How well do first-principles methods describe PdSe2Cl6 (C2/c)?

Volume. Experiment gives 26.91 Å³/atom (diffraction). Calculations give 26.25 Å³/atom with r2SCAN+rVV10.